Y2Pt2O7 in Fd-3m by r2SCAN meta-GGA -> atomic volume 12 Å³ per atom
cubic Laves phase Au2Pb by DFT (PBE) -> atomic volume 22 Å³ per atom [lab value: volume = 20.75 Å³/atom (diffraction)]
Y2BiAlO6 in Fm-3m, cubic, at 20 GPa by MACE-MPA-0 (machine-learned potential) -> atomic volume 12 Å³ per atom
WMoN2 in Pmma, orthorhombic, +2.4% biaxial strain in the (010) plane by DFT (PBE) -> atomic volume 10 Å³ per atom
Ba2ZrTiO6 in Amm2, +3% biaxial strain in the (001) plane by DFT (PBEsol) -> atomic volume 14 Å³ per atom
K2RbBiCl6 in Fm-3m, cubic by optB88-vdW -> atomic volume 37 Å³ per atom
Ge11C in P3m1, trigonal, -0.8% biaxial strain in the (0001) plane by GFN1-xTB (tight binding) -> atomic volume 22 Å³ per atom
Co8PN in P-42m by DFT (PBEsol) -> atomic volume 11 Å³ per atom
TiPtSiGe in Pmn2_1, orthorhombic, +1% uniaxial strain along [100] by SCAN -> atomic volume 16 Å³ per atom
PdAuSn8 in C222, orthorhombic by vdW-DF-C09 -> atomic volume 25 Å³ per atom
Pb2HfSnO6 in P4/mmm, tetragonal by SevenNet-0 (machine-learned potential) -> atomic volume 14 Å³ per atom
Si7C6Ge in R3m, rhombohedral by rev-vdW-DF2 -> atomic volume 12 Å³ per atom